Calculated properties

SrTiO3 (space group P21/m)
functional: PET-MAD-S 1.6 (machine-learned potential)
volume per atom: 16.4 Å³ per atom
experimental value: SrTiO3 (Pm-3m): volume 11.91 Å³/atom (diffraction)

rhombohedral Cd₂Zn₃O₅ (space group No. 160)
functional: PBEsol
volume per atom: 13.3 Å³ per atom

cubic Pt₆AuSb (space group No. 225)
functional: SG4
volume per atom: 15.8 Å³ per atom

rhombohedral BaB₂ZrO₆ (space group No. 148)
functional: PBEsol
volume per atom: 13.0 Å³ per atom
experimental value: BaB2ZrO6 (R3c): volume 13.07 Å³/atom (diffraction)

rhombohedral RaGa₂H₆ (space group No. 160)
functional: r²SCAN
volume per atom: 17.7 Å³ per atom

orthorhombic In₅As₂Sb₃ (space group No. 44)
functional: PET-OMat-S (machine-learned potential)
volume per atom: 33.7 Å³ per atom

trigonal Sn₂GeSi (space group No. 156)
functional: PET-MAD-S 1.6 (machine-learned potential)
volume per atom: 28.2 Å³ per atom

VIr3 (space group P63/mmc)
functional: r2SCAN+SOC
volume per atom: 13.8 Å³ per atom
experimental value: VIr3 (Pm-3m): volume 13.85 Å³/atom (diffraction)